Simulation summary

* BaMnAl3 (space group Pm-3m): PBEsol+SOC (remark: doubtful) electronic DOS in a window of about ±0.4 eV centered on the Fermi energy 0.450 states/eV per atom
* InVO4-V, substitutional Ge on the In site (Ge_In), 1 of 4 replaced: PBEsol net μ_spin per cell 1 Bohr magnetons, largest single-site spin moment (m_max) 0.324 Bohr magnetons
* PbSnSSe (10-10) surface (space group R-3m), 6.0 Å thick film: HISS electron affinity 4.02 eV
* KGeVCl6 (space group P312): sX-LDA calculated E_gap 2.14 eV
* Nb8Fe (0 1 0) surface (space group Fmmm), 9.7 Å thick film: LDA electronic DOS in a window of about ±0.2 eV centered on the Fermi energy 1.080 states/eV per atom
* CdCr2S4 (space group I4_1/amd), substitutional Sb on the Cd site (SbCd), 1 of 4 replaced: r²SCANh calculated largest energy gap near the Fermi level 0.512 eV, calculated E_LUMO − E_HOMO 0.000 eV, net μ_spin per cell 25 Bohr magnetons, largest single-site spin moment (m_max) 3.251 Bohr magnetons; vs experiment: undoped CdCr2S4 (Fd-3m): optical gap = 1.57 eV (optical absorption edge at room temperature)
* HfSnS2Se2 (space group C2/m), In substituting for Sn (next to 4 S and 2 Se), 1 in 4: r²SCAN+rVV10 (remark: doubtful: the moment doesn't fit the electron count, so bands are partly filled on this k-mesh) calculated largest energy gap near the Fermi level 0.943 eV, calculated E_LUMO − E_HOMO 0.000 eV
* HfPdSi2 (0 1 0) surface (space group Pmc2_1), 7.0 Å thick film: r²SCAN+rVV10+SOC electronic DOS in a window of about ±0.2 eV centered on the Fermi energy 0.664 states/eV per atom
* ThSb, (110)-oriented slab, around 11 angstroms thick, outermost thorium swapped out for cerium: PBEsol electronic DOS in a window of about ±0.2 eV centered on the Fermi energy 2.384 states/eV per atom, spin polarization near the Fermi level 67.05 %, largest single-site spin moment (m_max) 0.835 Bohr magnetons
* ZrPd2Au (1 0 0) surface (space group I4/mmm), 8.1 Å thick film: SCAN+rVV10 (remark: doubtful: it includes the strain energy of another functional's geometry) E_surf 2.24 J m-2
* MnPtGe (space group P-6m2), (11-20) surface, 10.6 Å film: MACE-MPA-0 (machine-learned potential) E_surf 1.26 J m-2
* CoGa2Al6 (space group P-62m), (10-10) surface, 17.8 Å film: HSE06 electronic DOS in a window of about ±0.2 eV centered on the Fermi energy 0.245 states/eV per atom
* Ti5V3C2N2 (0 1 0) surface (space group Cm), 3.4 Å thick film: LDA electronic DOS in a window of about ±0.2 eV centered on the Fermi energy 0.947 states/eV per atom
* Sr2Sn2Bi (space group Cmmm), (110) surface, 4.4 Å film: PET-OMAD-S (machine-learned potential) E_surf 0.58 J m-2
* Ba2Cu2S3O (space group Fmmm): r2SCAN volume 22.2 Å^3/atom
* BaNbAs (space group P4/nmm), neutral vacancy on the Ba sublattice (VBa), 24-atom simulation cell: r2SCAN mean outward displacement of first-shell atoms from the defect site 0.004 Å, maximum change in position of a host atom 0.073 Å